* ZrSi3O8 in P2/m: TPSS calculated band gap Eg 1.41 eV
* antiperovskite La3InN, at p = 1 GPa: PBE softest optical mode frequency at q = 0 (negative if unstable) 80.62 cm^-1
* T1-phase NaNbO3 in Cmcm, -1.5% biaxial strain in the (001) plane: PBEsol (remark: doubtful) direction-averaged hole mass mh (harmonic mean) 1.729 m_0
* CdCl2 in R-3m: HSE06@PBE calculated band gap Eg 4.75 eV; vs experimental value: band gap = 6.4 eV (single crystal, near-normal-incidence reflectance)